Computed values

orthorhombic ZrW2O8 (Pmn21, #31) / r2SCAN / theoretical band gap Eg: 3.92 eV [measured: ZrW2O8 (P213): band gap = 4.0 eV (powder)]
cubic ZnNiCr4Se8 (F-43m, #216) / r2SCAN / theoretical band gap Eg: 0.00 eV
MgGa2SnN4 (I-42m) / r2SCAN / theoretical band gap Eg: 1.65 eV
orthorhombic TaRuP (Pnma, #62) / r2SCAN / theoretical band gap Eg: 0.00 eV
tetragonal Co2FeGa (P4/mmm, #123) / r2SCAN / theoretical band gap Eg: 0.00 eV [measured: Co2FeGa (Fm-3m): band gap = 0 eV (metallic, no gap)]
Sn2Nb2O7 (C2/m) / r2SCAN / theoretical band gap Eg: 1.92 eV [measured: Sn2Nb2O7 (pyrochlore, cubic, Fd-3m): band gap = 2.22 eV (powder, UV-vis diffuse reflectance)]
tetragonal Li4UO5 (I4/m, #87) / r2SCAN / theoretical band gap Eg: 2.36 eV
orthorhombic V4Fe2Si5 (Ibam, #72) / r2SCAN / theoretical band gap Eg: 0.00 eV